Computed values

* Bi₂Sb₂STe₅ in Cm, no. 8: HSE06@PBE theoretical band gap Eg 0.30 eV
* Mg₃CdZn₄O₈ in P3m1, no. 156: PBEsol theoretical band gap Eg 1.27 eV
* Bi₂Te₃ in R3̄m, no. 166, isolated sheet, 2 monolayers: PBE theoretical band gap Eg 0.57 eV [observed: Bi2Te3 (R-3m): band gap = 0.1 eV (film, 2 layers, Scanning tunnelling spectroscopy)]
* (0001)-oriented ilmenite-type MgTiO₃ surface, 18.5 Å thick film: PBE+U theoretical band gap Eg 4.09 eV [observed: bulk MgTiO3 (geikielite, R-3): band gap = 3.7 eV]
* (100)-oriented HfTiO₄ surface in I4̄m2, no. 119, 3.9 Å thick film: HSE03 theoretical band gap Eg 4.98 eV [observed: HfTiO4 (orthorhombic, Pbcn): optical gap = 3.42 eV (nanostructure, nanocrystalline sputtered film, allowed indirect transition, optical transmission)]
* LaY₂NbO₇ in Cmcm, no. 63: PBE0@PBE theoretical band gap Eg 5.65 eV
* (001)-oriented FeSi-type AuBe surface, 11.6 Å thick film: r2SCAN theoretical band gap Eg 0.00 eV [observed: bulk AuBe (P213): band gap = 0 eV (a metal, no gap)]
* TiSi₃O₈ in P3m1, no. 156: HSE06 theoretical band gap Eg 5.96 eV
* (112̄0)-oriented In₂GaPAs₂ surface in P3m1, no. 156, 8.4 Å thick film: HSE06 theoretical band gap Eg 1.67 eV
* InGaO₃ in Cm, no. 8: PBE+D3(BJ) theoretical band gap Eg 1.45 eV [observed: InGaO3 (β-Ga2O3 type, C2/m): band gap = 3.3 eV (approximate)]
* CsI in Fm3̄m, no. 225: r2SCAN theoretical band gap Eg 4.60 eV [observed: CsI (Pm-3m): band gap = 6.2 eV]
* (010)-oriented Mg₂ZnO₃ surface in C2/m, no. 12, 9.1 Å thick film: HSE06@PBE theoretical band gap Eg 3.13 eV
* MnFePdNi₅ in P4/mmm, no. 123: PBE theoretical band gap Eg 0.00 eV
* TiSnS4 in Imma, (110) surface, 5.1 Å film: LDA theoretical band gap Eg 0.58 eV
* (010)-oriented GaAl₃N₄ surface in Cm, no. 8, 4.7 Å thick film: HSE06@PBE theoretical band gap Eg 3.07 eV [observed: Al0.75Ga0.25N (alloy, wurtzite, P63mc): band gap = 5.25 eV (film, 300 K, deep-UV photoluminescence)]
* GeBi₂Te₄ in R3m, no. 160, isolated sheet, 1L: r2SCAN+rVV10 theoretical band gap Eg 0.62 eV [observed: bulk GeBi2Te4 (R-3m): band gap = 0.2 eV]